Simulation summary

We ran Tersoff (force field) on GeSi3 [P3m1] (-2.4% biaxial strain in the (0001) plane) and found that its wavenumber of the lowest-lying optical phonon at the Brillouin zone centre (negative if imaginary) is 149.9 cm⁻¹. We ran PBEsol on K2AgGaF6 [Fm-3m] and found that its wavenumber of the lowest-lying optical phonon at the Brillouin zone centre (negative if imaginary) is -79.69 cm⁻¹. When Fe2PI [P-6m2] is calculated with PET-OMat-S (machine-learned potential), the wavenumber of the lowest-lying optical phonon at the Brillouin zone centre (negative if imaginary) is 77.09 cm⁻¹. When Ga4TeSe3 [P3m1] (+2.4% uniaxial strain along [11-20]) is calculated with SevenNet-l3i5+D3(BJ) (machine-learned potential), the wavenumber of the lowest-lying optical phonon at the Brillouin zone centre (negative if imaginary) is 14.13 cm⁻¹. When wurtzite mercury sulfide (-2.4% uniaxial strain along [11-20]) is calculated with BLYP, the wavenumber of the lowest-lying optical phonon at the Brillouin zone centre (negative if imaginary) is 24.54 cm⁻¹. When ZrSiO4 (zirconium silicate) [Cmmm] is calculated with WC, the wavenumber of the lowest-lying optical phonon at the Brillouin zone centre (negative if imaginary) is 119.3 cm⁻¹. When a sheet of ordered GeS0.5Se0.5 (+1% biaxial strain in its plane) is calculated with SevenNet-l3i5 (machine-learned potential), the wavenumber of the lowest-lying optical phonon at the Brillouin zone centre (negative if imaginary) is 63.34 cm⁻¹. When ordered Zn0.25Hg0.75Te [Cm] is calculated with MACE-MPA-0 (machine-learned potential), the wavenumber of the lowest-lying optical phonon at the Brillouin zone centre (negative if imaginary) is 20.09 cm⁻¹. We ran GFN1-xTB (tight binding) on GaAl2As3 [P3m1] and found that its wavenumber of the lowest-lying optical phonon at the Brillouin zone centre (negative if imaginary) is 43.27 cm⁻¹. When AsNbO4 [Cmmm] is calculated with MACE-MPA-0 (machine-learned potential), the wavenumber of the lowest-lying optical phonon at the Brillouin zone centre (negative if imaginary) is -223.6 cm⁻¹. When a sheet of PbSe (lead selenide) is calculated with optB88-vdW, the wavenumber of the lowest-lying optical phonon at the Brillouin zone centre (negative if imaginary) is 128.4 cm⁻¹. We ran MACE-MPA-0 (machine-learned potential) on Ba2Zr2Ni3O8 [I4/mmm] and found that its wavenumber of the lowest-lying optical phonon at the Brillouin zone centre (negative if imaginary) is -162.5 cm⁻¹. When BaTiO3 (BTO) [Amm2] is calculated with PBEsol, the wavenumber of the lowest-lying optical phonon at the Brillouin zone centre (negative if imaginary) is -78.53 cm⁻¹. We ran Stillinger-Weber (force field) on Zn6SSe3Te2 [P3m1] and found that its wavenumber of the lowest-lying optical phonon at the Brillouin zone centre (negative if imaginary) is 35.85 cm⁻¹. We ran MACE-MPA-0 (machine-learned potential) on α′-Ag3In (+2% uniaxial strain along [001]) and found that its wavenumber of the lowest-lying optical phonon at the Brillouin zone centre (negative if imaginary) is 77.72 cm⁻¹. We ran PET-MAD-S 1.6 (machine-learned potential) on SnGeO4 [Cmmm] (+0.5% biaxial strain in the (001) plane) and found that its wavenumber of the lowest-lying optical phonon at the Brillouin zone centre (negative if imaginary) is 138.9 cm⁻¹. When SrSn2As2 [R-3m] (-1.6% biaxial strain in the (0001) plane) is calculated with MACE-MPA-0 (machine-learned potential), the wavenumber of the lowest-lying optical phonon at the Brillouin zone centre (negative if imaginary) is 57.35 cm⁻¹. When ordered Mg0.75Cd0.25 [Pm-3m] (+0.8% uniaxial strain along [001]) is calculated with PBEsol, the wavenumber of the lowest-lying optical phonon at the Brillouin zone centre (negative if imaginary) is 117.0 cm⁻¹. We ran PET-OMat-S (machine-learned potential) on Sr2HfPbO6 [P4/mmm] and found that its wavenumber of the lowest-lying optical phonon at the Brillouin zone centre (negative if imaginary) is -88.25 cm⁻¹. We ran PET-MAD-S 1.6 (machine-learned potential) on ordered PbSe0.5Te0.5 [R-3m] (-1% biaxial strain in the (0001) plane) and found that its wavenumber of the lowest-lying optical phonon at the Brillouin zone centre (negative if imaginary) is 31.29 cm⁻¹. We ran PBE on rock-salt thallium(I) bromide (+2.4% uniaxial strain along [001]) and found that its wavenumber of the lowest-lying optical phonon at the Brillouin zone centre (negative if imaginary) is 30.46 cm⁻¹ and its mean electronic dielectric constant ε∞ is 4.516. Measurements on unstrained TlBr (Pm-3m) find an electronic permittivity of 5.34 (290 K). When VCoB2 [I-4m2] is calculated with SevenNet-l3i5 (machine-learned potential), the wavenumber of the lowest-lying optical phonon at the Brillouin zone centre (negative if imaginary) is 131.0 cm⁻¹. When tetragonal perovskite PTO is calculated with WC, the wavenumber of the lowest-lying optical phonon at the Brillouin zone centre (negative if imaginary) is 75.45 cm⁻¹. When SnGe2SiO8 [C2/m] is calculated with PBEsol, the wavenumber of the lowest-lying optical phonon at the Brillouin zone centre (negative if imaginary) is 155.3 cm⁻¹. We ran GFN1-xTB (tight binding) on Ge5Si [P-3m1] (-2% biaxial strain in the (0001) plane) and found that its wavenumber of the lowest-lying optical phonon at the Brillouin zone centre (negative if imaginary) is 27.85 cm⁻¹. We ran PBE on Na2NiO2 [I4/mmm] and found that its wavenumber of the lowest-lying optical phonon at the Brillouin zone centre (negative if imaginary) is 112.3 cm⁻¹. We ran PBE on LiZrNbCo [Pmm2] and found that its wavenumber of the lowest-lying optical phonon at the Brillouin zone centre (negative if imaginary) is -35.92 cm⁻¹. We ran PET-OMAD-S (machine-learned potential) on ordered Na0.5Li0.5ScS2 [P4/mmm] and found that its wavenumber of the lowest-lying optical phonon at the Brillouin zone centre (negative if imaginary) is 81.43 cm⁻¹. We ran PET-OMAD-S (machine-learned potential) on PbSi2Ge3 [Cm] and found that its wavenumber of the lowest-lying optical phonon at the Brillouin zone centre (negative if imaginary) is 28.58 cm⁻¹. When Ti3VC2N2 [R-3m] is calculated with GFN1-xTB (tight binding), the wavenumber of the lowest-lying optical phonon at the Brillouin zone centre (negative if imaginary) is 117.5 cm⁻¹. When a sheet of CrCl3 (+1% biaxial strain in its plane) is calculated with MACE-MPA-0 (machine-learned potential), the wavenumber of the lowest-lying optical phonon at the Brillouin zone centre (negative if imaginary) is 97.92 cm⁻¹. When CuPt-ordered InGaAs2 [R3m] (-1% biaxial strain in the (0001) plane) is calculated with PBEsol, the wavenumber of the lowest-lying optical phonon at the Brillouin zone centre (negative if imaginary) is 45.93 cm⁻¹.